First-principles data

We ran PBEsol on BaAl$_2$S$_2$Se$_2$ (Cccm, no. 66) and found that its transverse speed of sound in a polycrystal is 2.283 km/s and its elastic Debye temperature is 253.4 K. When Bi$_3$AsSe$_6$ (R3m, no. 160) ((0001) in-plane biaxial strain of -1%) is calculated with rVV10, the lowest optical phonon at the zone centre (negative if imaginary) is 12.40 cm⁻¹. We ran MS-B86bl on TaInO$_2$ (R$\bar{3}$m, no. 166) and found that its theoretical band gap is 0.0 eV. When AuAg$_4$Sn (Pm, no. 6) is calculated with HSE06, the volume is 19 Å³ per atom. We ran PBEsol on WV$_2$SiC$_4$ (P3m1, no. 156) and found that its bulk modulus is 227 GPa. We ran r²SCAN+D3(BJ) on orthorhombic tridymite (silicon(IV) oxide) (C222$_1$, no. 20) (external pressure of 3 GPa) and found that its volume is 13 Å³ per atom. As measured, SiO2 (C2221) at ambient pressure has a volume of 15.08 Å³/atom (diffraction). When GaSbO3 (R3m) is calculated with WC, the volume is 13 Å³ per atom. We ran LDA on Fe$_2$Co$_2$Al (R$\bar{3}$m, no. 166) and found that its net magnetic moment is 1.5 μB per atom. We ran HSE06 on AlB2-type zirconium boride (shear strain of +4.5% between the [0001] and [1$\bar{1}$00] directions) and found that its lowest optical phonon at the zone centre (negative if imaginary) is 429.6 cm⁻¹. We ran r2SCAN on CsRbCd$_2$As$_2$ (P4mm, no. 99) and found that its lattice constant a is 4.657 Å, its lattice constant c is 8.570 Å, its density is 5.298 g/cm³ and its mean distance to the nearest neighbour is 3.069 Å. We ran PBEsol on Al$_2$Ru (Pmmm, no. 47) and found that its volume is 14 Å³ per atom. When Sc$_2$ZnC (P6$_3$/mmc, no. 194) is calculated with PET-OMat-S (machine-learned potential), the lowest optical phonon at the zone centre (negative if imaginary) is 46.59 cm⁻¹. We ran rMS-RPBEl on 3R-niobium(IV) sulfide and found that its density of states within about 0.4 eV of the Fermi level is 0.701 states/eV per atom. We ran r2SCAN on Sr$_3$Ga$_2$SnGe (Imm2, no. 44) and found that its formation energy is -0.7 eV per atom. When Hf2AgNi3Al2 (P-4m2) is calculated with optB86b-vdW, the theoretical band gap is 0.0 eV. When In$_3$GaSe$_4$ (R3m, no. 160) (+1.6% uniaxial strain parallel to [11$\bar{2}$0]) is calculated with MACE-MPA-0+D3(BJ) (machine-learned potential), the lowest optical phonon at the zone centre (negative if imaginary) is 17.28 cm⁻¹. We ran HSE06 on Mg$_5$HgO$_6$ (P$\bar{6}$m2, no. 187) and found that its onset of strong absorption (10 per μm) is 5.702 eV, its reflectance at 589 nm is 6.909 %, its refractive index at 589 nm is 1.702, its extinction coefficient at 589 nm is 0.113, its refractive index at 193 nm is 1.837 and its extinction coefficient at 193 nm is 0.284. We ran vdW-DF-C09 on NaBaBi (F$\bar{4}$3m, no. 216) and found that its hole mass (harmonic mean over directions) is 1.678 m_e, its shear modulus (Hill average) is 8.23 GPa, its Young's modulus (Hill average) is 22.10 GPa, its elastic constant C11 is 38.95 GPa and its elastic constant C12 is 15.58 GPa. When Pd$_5$Ag$_3$ (Cmmm, no. 65) is calculated with PBEsol, the density of states within about 0.2 eV of the Fermi level is 0.832 states/eV per atom. When VAu (P4/nmm, no. 129) (external pressure of 8 GPa) is calculated with MACE-MPA-0 (machine-learned potential) (remark: without LO-TO splitting), the highest zone-center phonon frequency is 191 cm⁻¹. We ran HSE06 on Rb4H4TeSSe2 (Cm) (on the lattice of Cs4H4TeSSe2) and found that its theoretical smallest direct gap is 3.369 eV. When Mg$_4$PAsI$_2$ (P2/m, no. 10) is calculated with HISS+SOC, the volume is 24 Å³ per atom. We ran r2SCAN on ZrIrP (F$\bar{4}$3m, no. 216) and found that its mean electron effective mass is 0.19 electron masses. When GaBP2 (Cm) is calculated with r²SCAN+D3(BJ) (remark: doubtful: it includes the strain energy of another functional's geometry), the formation energy is -0.2 eV per atom.